First-principles data

PET-OMat-S (machine-learned potential) predicts that half-Heusler HfCoBi (remark: without LO-TO splitting) has a maximum zone-center phonon frequency (no LO-TO splitting) of 207 1/cm.
PET-OMat-S (machine-learned potential) gives chalcopyrite CuGaS2 (-1% [110] uniaxial strain) (remark: without LO-TO splitting) a maximum zone-center phonon frequency (no LO-TO splitting) of 345 1/cm. When unstrained CuGaS2 (chalcopyrite, I-42d) is measured, the highest zone-centre phonon is 372 cm⁻¹ (Raman spectroscopy).
GGA-PBEsol predicts that CuAlBr4 (space group I-4, No. 82) (remark: without LO-TO splitting) has a maximum zone-center phonon frequency (no LO-TO splitting) of 379 1/cm.
MACE-MPA-0 (machine-learned potential) predicts that Ga2Y2BN5 (space group Imm2, No. 44) (remark: without LO-TO splitting) has a maximum zone-center phonon frequency (no LO-TO splitting) of 781 1/cm.
PET-OMat-S (machine-learned potential) predicts that SrNi2As2 (space group I4/mmm, No. 139) (remark: without LO-TO splitting) has a maximum zone-center phonon frequency (no LO-TO splitting) of 223 1/cm.
r²SCAN gives CaInAlTe4 (space group P4/nbm, No. 125) (remark: without LO-TO splitting) a maximum zone-center phonon frequency (no LO-TO splitting) of 329 1/cm.
HSE gives Ba3PtAu2Sb3 (space group R32, No. 155) (remark: without LO-TO splitting) a maximum zone-center phonon frequency (no LO-TO splitting) of 174 1/cm.
GGA-PBEsol gives ordered ScTe0.5Se0.5 (space group P-6m2, No. 187) (remark: without LO-TO splitting) a maximum zone-center phonon frequency (no LO-TO splitting) of 256 1/cm.
r²SCAN predicts that InGa2AlP4 (space group I-4, No. 82) (remark: without LO-TO splitting) has a maximum zone-center phonon frequency (no LO-TO splitting) of 423 1/cm.
SevenNet-l3i5 (machine-learned potential) predicts that CsK2Tl2H5 (space group C2/m, No. 12) (remark: doubtful: it relaxed to a cell whose proportions differ from the given one's by over 8%; without LO-TO splitting) has a maximum zone-center phonon frequency (no LO-TO splitting) of 704 1/cm.
HSE gives LaNiIn2Si (space group Imm2, No. 44) (at the lattice parameters of LaPdIn2Si) (remark: without LO-TO splitting) a maximum zone-center phonon frequency (no LO-TO splitting) of 305 1/cm.
rVV10 gives CO2 (space group R-3m, No. 166) (under 3 GPa pressure) (remark: without LO-TO splitting) a maximum zone-center phonon frequency (no LO-TO splitting) of 2253 1/cm. Experiment gives CO2 (alpha-CO2 (cubic), Pa-3) a highest zone-centre phonon of 2344 cm⁻¹ (film, 65 K, infrared transmission spectroscopy).
HSE06+D3 gives TeCl3 (space group Cm, No. 8) (under 6 GPa pressure) (remark: without LO-TO splitting) a maximum zone-center phonon frequency (no LO-TO splitting) of 350 1/cm.
LDA gives H2HgNCl (space group Pmma, No. 51) (remark: without LO-TO splitting) a maximum zone-center phonon frequency (no LO-TO splitting) of 3116 1/cm.
LDA predicts that Cd3HgSTe3 (space group P3m1, No. 156) (remark: without LO-TO splitting) has a maximum zone-center phonon frequency (no LO-TO splitting) of 271 1/cm.
GGA-PBEsol predicts that MgPbSn2Te4 (space group P2/m) (remark: without LO-TO splitting) has a maximum zone-center phonon frequency (no LO-TO splitting) of 166 1/cm.
HSE06+D3 predicts that 2H-SnS2 (space group P-3m1) (+2.25% shear strain between [0001] and [11-20]) (remark: without LO-TO splitting) has a maximum zone-center phonon frequency (no LO-TO splitting) of 354 1/cm. When unstrained SnS2 (P-3m1) is measured, the highest zone-centre phonon is 339 cm⁻¹ (single crystal, room-temperature far-infrared reflectivity).
r²SCAN predicts that MgS (space group R3m, No. 160) (remark: without LO-TO splitting) has a maximum zone-center phonon frequency (no LO-TO splitting) of 378 1/cm. Experimentally, MgS (Fm-3m) has a highest zone-centre phonon of 240 cm⁻¹ (infrared spectroscopy).
r²SCAN+D3(BJ) gives Ga2AlTe3 (space group C2/m, No. 12) (uniaxially strained by +2.4% along [010], zero transverse strain) (remark: without LO-TO splitting) a maximum zone-center phonon frequency (no LO-TO splitting) of 374 1/cm.
GGA-PBEsol predicts that BaAuIn3 (space group I4mm) (+1% biaxial strain in the (110) plane) (remark: without LO-TO splitting) has a maximum zone-center phonon frequency (no LO-TO splitting) of 148 1/cm.
HSE gives YCuSn (space group P63mc, No. 186) (remark: without LO-TO splitting) a maximum zone-center phonon frequency (no LO-TO splitting) of 198 1/cm.
PET-OMat-S (machine-learned potential) predicts that Au3Sn6BiSb2 (space group C2/m, No. 12) (uniaxially strained by +1.5% along [001], zero transverse strain) (remark: without LO-TO splitting) has a maximum zone-center phonon frequency (no LO-TO splitting) of 117 1/cm.
GGA-PBEsol gives PbSn2ZnS4 (space group Cm, No. 8) (biaxially strained by -3% in the (100) plane) (remark: without LO-TO splitting) a maximum zone-center phonon frequency (no LO-TO splitting) of 316 1/cm.
SevenNet-0 (machine-learned potential) gives TaCuPtPd (space group I-4m2, No. 119) (remark: without LO-TO splitting) a maximum zone-center phonon frequency (no LO-TO splitting) of 193 1/cm.